DFT results

r2SCAN run on NbVReMoB₄ in #38, +1% biaxial strain in the (100) plane finished: volume = 10.3 Å³ per atom
LAK run on Rh₂Al₃ in #164 finished: formation energy = -0.84 eV per atom
WC run on RbNaRhF6 in P312 finished: density of states within about 0.2 eV of the Fermi level = 0.903 states/eV per atom, spin polarisation near the Fermi level = -99.33 %, largest spin moment on one atom = 0.692 μB
OFR2 run on HfFeBC in #129 (remark: not the ground state) finished: density of states within about 0.2 eV of the Fermi level = 0.269 states/eV per atom, spin polarisation near the Fermi level = -34.37 %, largest spin moment on one atom = 1.450 μB
r2SCAN run on Pt4NiCu3 in P4/mmm, +1.5% uniaxial strain along [100] finished: magnetic moment = 0.24 μB per atom
r2SCAN run on BaAu₂O₂ in #141 finished: electron effective mass = 0.35 electron masses
PBEsol run on RbKNaAs in P63mc, on the lattice of RbKNaSb finished: shear modulus (Hill average) = 4.96 GPa, Young's modulus (Hill average) = 12.30 GPa, elastic constant C11 = 16.26 GPa, elastic constant C12 = 6.61 GPa, elastic constant C13 = 5.34 GPa, elastic constant C33 = 8.29 GPa
HSE06+D3(BJ) run on C₄H₅N₃Se in #2 finished: electron effective mass = 1.75 electron masses
r2SCAN run on FeAu₅ in #65 (remark: not the ground state) finished: calculated band gap = 0.00 eV
TM run on rocksalt SnTe in #225, +0.5% uniaxial strain along [111] finished: volume = 31.0 Å³ per atom; vs lab value: unstrained SnTe (Fm-3m): volume 31.55 Å³/atom (diffraction)
r2SCAN run on CoCuAl₂ in #139, +2% uniaxial strain along [110] finished: volume = 12.1 Å³ per atom
GW (G0W0@r2SCAN) run on Ag₆AsPSe₈ in #6 (remark: doubtful: the cells may differ in a second way, such as a distortion that only some of them made, so their differences needn't come from the stated change) finished: calculated smallest direct gap = 1.137 eV
r2SCAN run on Mn2Co21B6 in Fm-3m, +0.75% biaxial strain in the (001) plane finished: magnetic moment = 1.25 μB per atom
PET-OMat-S (machine-learned potential) run on Hf₅W₄ in #164 (remark: without LO-TO splitting) finished: highest zone-center phonon = 167 cm⁻¹
r2SCAN+rVV10 run on Hf₃Mn₂Ag in #123 finished: density of states within about 0.2 eV of the Fermi level = 0.633 states/eV per atom
MS0 run on LiCd2GaSe3S in Cc (remark: doubtful: it includes the strain energy of another functional's geometry) finished: energy relative to the Cm order with 67% unlike pairs = 39.34 meV/atom